DFT results

A-type Y2O3 (space group P-3m1), at 5 GPa by DFT-PBE -> volume strain ε<sub>V</sub> -3.387 %
Ni<sub>9</sub>In<sub>3</sub>C (space group P4/mmm, #123) by vdW-DF-cx -> DOS within ~0.4 eV of E<sub>F</sub> 0.782 states/eV per atom
α-germanium selenide by rVV10 -> compression modulus 29 GPa [measured: bulk modulus = 37.9 GPa]
K2TaBiO6 (space group P4/mmm) by MACE-MPA-0 (machine-learned potential) -> compression modulus 111 GPa
PbSi<sub>2</sub>C<sub>2</sub>Sn (space group P3m1, #156) by PET-OMAD-S (machine-learned potential) (remark: without LO-TO splitting) -> highest-frequency Γ mode without LO–TO splitting 834 cm-1
GaAlAsSb (space group P3m1, #156), at 1 GPa by DFT-PBEsol -> volume strain ε<sub>V</sub> -1.589 %
AgZrS<sub>2</sub> (space group R3m, #160) by DFT-PBE -> atomic volume 19.6 Å3/atom
IGZO (InGaZnO<sub>4</sub>) (space group R3m, #160), ε<sub>biax</sub> = +1.2% in the (0001) plane by DFT-PBEsol (remark: doubtful) -> average ε<sub>∞</sub> 4.637, directionally averaged long-wavelength refractive index 2.154 [measured: unstrained InGaZnO4 (phase not stated): electronic permittivity = 3.6]